First-principles data

Crystal  Space group  System  Method  Remark  Result  experimental value
orthorhombic B6N5P  Pmm2, orthorhombic  -  r2SCAN meta-GGA  -  volume 6.8 Å³ per atom  -
rhombohedral Al7NAs6  R3, rhombohedral  -  PET-OMat-S (machine-learned potential)  -  bulk modulus K 77 GPa  -
monoclinic ordered In2S2.5Te0.5  C2/m, monoclinic  -  r2SCAN meta-GGA  -  formation energy -0.55 eV atom⁻¹  -
BaAsF  Cmcm  -1% biaxial strain in the (001) plane  r2SCAN+SOC  doubtful  density of states within about 0.2 eV of the Fermi energy 0.160 states/eV per atom  -
L12 Pd3Ag  -  -2.25% (001) biaxial strain, out-of-plane dimension fixed  DFT (PBEsol)  -  density of states within about 0.2 eV of the Fermi energy 0.978 states/eV per atom; elastic strain energy 19.56 meV per atom; average in-plane normal stress (+ tensile, − compressive) -9.954 GPa  -
orthorhombic FrK3Cl4  Cmmm, orthorhombic  -  DFT (PBEsol)  -  static relative permittivity 6.5  -
hexagonal HfGe  P63/mmc, hexagonal  -  SevenNet-0 (machine-learned potential)  doubtful: it relaxed to a cell whose proportions differ from the given one's by over 8%  volume 20.2 Å³ per atom  -
rhombohedral CaPtAuIn  R3m, rhombohedral  -  DFT (PBEsol)  without LO-TO splitting  maximum zone-center phonon frequency (no LO-TO splitting) 225 cm⁻¹  -
tetragonal FrTl2NbS4  I-42m, tetragonal  uniaxial strain ε = -1.6% along [110]  r2SCAN meta-GGA  -  elastic strain energy 0.098 meV per atom; stress along the uniaxial loading direction (positive for tension) -0.062 GPa  -
RbNa2H3  Immm  -  rSCAN  -  formation energy -0.25 eV atom⁻¹  -
Cu2In  Cmcm  -  r2SCAN meta-GGA  -  volume 15.0 Å³ per atom  -
orthorhombic TlNbO4  Pnc2, orthorhombic  -  HSE06 hybrid DFT  -  theoretical band gap 3.39 eV  -
orthorhombic K4Ca2Cd2BiSb3  Fmm2, orthorhombic  -  HISS  -  transverse sound velocity vt of the polycrystalline aggregate 1.817 km/s; θD from elastic constants 182.9 K  -
orthorhombic Mg3HgSSe3  Amm2, orthorhombic  -  SG4  -  formation energy -0.91 eV atom⁻¹  -
SrYCd4  I-4m2  on the lattice of SrYGa4  r2SCAN+SOC  -  density of states within about 0.2 eV of the Fermi energy 0.778 states/eV per atom  -
orthorhombic Ba2PbF6  Immm, orthorhombic  -  SevenNet-l3i5+D3(BJ) (machine-learned potential)  without LO-TO splitting  maximum zone-center phonon frequency (no LO-TO splitting) 305 cm⁻¹  -
Nb3CrC4  Pm-3m  +1% biaxial strain in the (001) plane  DFT (PBEsol)  -  volume 10.7 Å³ per atom  -
Ni6In5Sn  R32  -  BEEF-vdW  -  formation energy -0.06 eV atom⁻¹  -
Sc5YO9  P3m1  -  DD-r2SCANH  -  theoretical smallest valence-to-conduction band gap at the same k-point 6.381 eV  -
vacancy-ordered double perovskite cesium hafnium bromide  -  -  TM  -  formation energy -1.93 eV atom⁻¹  formation enthalpy -1793 kJ/mol (298 K)
orthorhombic Y2PdSn  Amm2, orthorhombic  -  r2SCAN meta-GGA  -  room-temperature resistivity 51.5 μΩ·cm  -
rhombohedral Cd4MgS4Se  R3m, rhombohedral  +0.8% (11-20) biaxial strain  PET-OMAD-S (machine-learned potential)  -  elastic strain energy 0.865 meV per atom; average in-plane normal stress (+ tensile, − compressive) 0.680 GPa  -
Zn4SeTe3  Pmm2  -  r2SCAN meta-GGA  -  volume 27.0 Å³ per atom  -
tetragonal ordered Sn0.875Ge0.125  I-42m, tetragonal  -  DFT (PBEsol)  doubtful: the k-mesh, or the interpolation on it, may be too coarse  c 6.305 angstrom  -
zinc-blende BeSe  F-43m  +3% shear strain between [001] and [110]  DFT (PBEsol)  -  elastic strain energy 3.170 meV per atom; shear stress 1.992 GPa  -
GeSi7C8  F-43m  -  r2SCAN meta-GGA  -  formation energy -0.27 eV atom⁻¹  -
PbSbNO2  Ima2  -  DFT-LDA  doubtful: the gap is so narrow that the bands may be inverted  mh* (harmonic average over directions) 0.484 m_e  -
MnAg8  I4/mmm  -  PBEsol+DMFT  not the ground state  largest screened d-shell local moment in the paramagnetic phase 3.870 Bohr magnetons; largest equal-time local magnetic moment of any d shell 3.929 Bohr magnetons  -
tetragonal SrPtSi3  I4mm, tetragonal  P = 5 GPa  r2SCAN meta-GGA  -  length of lattice vector a 4.255 angstrom; c 9.791 angstrom; mass density 6.875 g/cm³; mean nearest-neighbour (NN) spacing 2.560 angstrom; average distance from the Si site to its first coordination shell 2.480 angstrom  SrPtSi3 (I4mm) at ambient pressure: a = 4.313 Å (X-ray powder diffraction)
trigonal SrOs2O6  P-31m, trigonal  +1.5% (0001) biaxial strain  r2SCANh  -  volume 13.9 Å³ per atom  -
monoclinic CaMn2Sb2  P21/m, monoclinic  lattice fixed to that of CaMn2Bi2  PET-OMat-S (machine-learned potential)  -  lowest zone-center optical phonon frequency (negative if imaginary) 53.53 cm⁻¹  -
rhombohedral LaLuFe2O6  R32, rhombohedral  -  PET-OMat-S (machine-learned potential)  -  volume 12.0 Å³ per atom  -